Al2WO6 [P42/mnm] by r2SCAN+U => bulk modulus 242 GPa
Pd₅HgSb [P4/mmm] by r2SCAN => shear modulus 41 GPa, Young's modulus 111 GPa
Bi₃OTe₃(11-22) slab [P6₃/m] by r2SCAN+rVV10 => surface energy 0.4 J/m2
MnWO₄ [P2/c] by HSE06 => calculated least direct gap 3.63 eV, density 7.23 g/cm³, energy above competing phases -82 meV/atom [measured: density 7.15 g/cm³ (huebnerite)]
AgZn₂InPo₄(101) slab [I-42m] by r2SCAN => surface energy 0.3 J/m2
YCu(110) slab [Pm-3m] by r2SCAN+rVV10 => surface energy 1.3 J/m2
DyMnSi [Pnma] by r2SCAN (remark: 4f moments left out) => largest atomic moment 3.62 μB, magnetisation 0.00 T, size of the spin polarisation at Fermi level 0.00 %, lead of parallel spins over the best other order -132 meV per magnetic atom [measured: ordered moment 9.1 μB (for Dy, 2 K, powder neutron diffraction)]
ZnP₂ [C2/c] by r2SCAN+rVV10 => density 3.75 g/cm³, energy above competing phases 18 meV/atom, cohesive energy 3.22 eV/atom [measured: ZnP2 (phase not stated): density 3.51 g/cm³]